PET-MAD-S 1.6 (machine-learned potential) gives tetragonal scheelite VBiO4 (remark: without LO-TO splitting) an ω_max(Γ) of 790 cm⁻¹. Experimentally, VBiO4 (monoclinic scheelite (clinobisvanite), C2/c) has a highest zone-centre phonon of 826 cm⁻¹ (powder, Raman spectroscopy).
DFT (r2SCAN) predicts that Au2ZnSiTe4 (I-4) (remark: without LO-TO splitting) has an ω_max(Γ) of 325 cm⁻¹.
hybrid DFT (HSE06) gives HgBaPH (P4/nmm) (remark: without LO-TO splitting) an ω_max(Γ) of 806 cm⁻¹.
DFT (r2SCAN) predicts that InCl (Cmcm) (-0.75% biaxial strain in the (001) plane) (remark: without LO-TO splitting) has an ω_max(Γ) of 136 cm⁻¹.
DFT (PBEsol) gives TiZrCGe (P-6m2) (remark: without LO-TO splitting) an ω_max(Γ) of 597 cm⁻¹.
DFT (r2SCAN) gives HfCu2 (P6/mmm) (remark: without LO-TO splitting) an ω_max(Γ) of 242 cm⁻¹.
rev-vdW-DF2 predicts that GaCaSr2N3 (P4/mmm) (remark: without LO-TO splitting) has an ω_max(Γ) of 781 cm⁻¹.
DFT (r2SCAN) predicts that rock-salt PbSe (Fm-3m) (-1.2% uniaxial strain along [111]) (remark: without LO-TO splitting) has an ω_max(Γ) of 39 cm⁻¹. Measurements on unstrained PbSe (NaCl type, Fm-3m) find a zone-centre TO phonon of 44 cm⁻¹ (77 K).